Fe2BP3O12 [P63/m]
functional: r²SCAN+U
computed min. direct gap: 3.01 eV

Os4RhIr4 [I4/mmm]
functional: DFT-PBE
bulk elastic modulus: 339 GPa

Be3Al2Si6O18 [P6/mcc]
functional: an optimally tuned hybrid (PBE-based)
computed difference between the minimum direct gap and the fundamental gap with the optimally tuned hybrid functional: 0.09 eV
tuned short-range Hartree–Fock exchange fraction: 37.0 %
spread of the WF selected for tuning: 0.93 Å²

Co2S3 [R-3c]
functional: DFT-r2SCAN
E_form: -0.49 eV/atom
measured: Co2S3 (phase not stated): formation enthalpy -213.5 kJ/mol, or -0.4426 eV/atom (298 K)

SbBrCl8 [C2]
functional: r²SCAN+D4
average volume per atom: 29.5 Å3/atom

Tl2HgTe2 [P21/c]
functional: r²SCAN+rVV10
density: 8.28 g cm⁻³
energy above the lowest-energy combination of other phases: 35 meV/atom
energy of cohesion: 2.33 eV/atom

Si(NH3)H4 [R3m]
functional: r²SCAN+rVV10
computed min. direct gap: 5.32 eV

KSe [P-62m]
functional: DFT-HSE06
computed VBM–CBM gap: 1.71 eV

Hf2PS2 [R-3m]
functional: r²SCAN+rVV10
net spin moment: 0.00 μB/atom

NaRhGeO4 [P4122]
functional: the RPA on the volume (on PBEsol's orbitals)
V0 (RPA): 11.34 Å3/atom

HfO2 [P42/nmc]
functional: DFT-HSE06
net spin moment: 0.00 μB/atom

Co2NiRh [I-4]
functional: DFT-r2SCAN
net spin moment: 1.36 μB/atom

PtBr2 [I41/a]
functional: r²SCAN+rVV10
E_form: -0.20 eV/atom
measured: PtBr2 (phase not stated): formation enthalpy -82 kJ/mol, or -0.283 eV/atom (298 K)

YbAg [Pnma]
functional: DFT-r2SCAN
density: 9.26 g cm⁻³
energy above the lowest-energy combination of other phases: -33 meV/atom
energy of cohesion: 2.79 eV/atom
density of states at the Fermi energy: 0.79 per eV per atom
measured: density 8.75 g/cm³ (low-temperature form, FeB type, X-ray density, X-ray diffraction)

V3Re3Os2B4 [Pm]
functional: DFT-r2SCAN
average volume per atom: 11.0 Å3/atom

CaCu5-type GdFe5 [P6/mmm]
functional: DFT-r2SCAN
maximum local magnetic moment: 7.41 μB
μ0M: 0.65 T
magnitude of the spin polarization at the Fermi level: 62 %
energy of the lowest non-ferromagnetic order relative to the ferromagnetic state: -92.2 meV per magnetic atom
measured: saturation magnetisation 0.691 T (CaCu5 type, 0 K)

K2MgBeF6 [Fm-3m]
functional: DFT-r2SCAN
density: 3.36 g cm⁻³
energy above the lowest-energy combination of other phases: 124 meV/atom
energy of cohesion: 4.61 eV/atom

BaFe2Se3 [Amm2]
functional: DFT-r2SCAN
computed min. direct gap: 1.03 eV
measured: BaFe2Se3 (Pnma): band gap 0.25 eV (single crystal, 300 K, optical conductivity onset from reflectivity)

Th(SO4)2 [I4/m]
functional: DFT-r2SCAN
clamped-ion permittivity ε∞ computed with the r2SCAN functional: 2.75

LiBO2 [C2/c]
functional: r²SCAN+rVV10
net spin moment: 0.00 μB/atom

PtSe2 [P21/c]
functional: r²SCAN+D4
E_form: -0.34 eV/atom

WFeAl4 [F222]
functional: DFT-r2SCAN
net spin moment: 0.33 μB/atom

LiBC [P63/mmc]
functional: DFT-r2SCAN
density: 2.17 g cm⁻³
energy above the lowest-energy combination of other phases: -87 meV/atom
energy of cohesion: 5.58 eV/atom

ZrSnS4 [P2/m]
functional: DFT-PBE
net spin moment: 0.00 μB/atom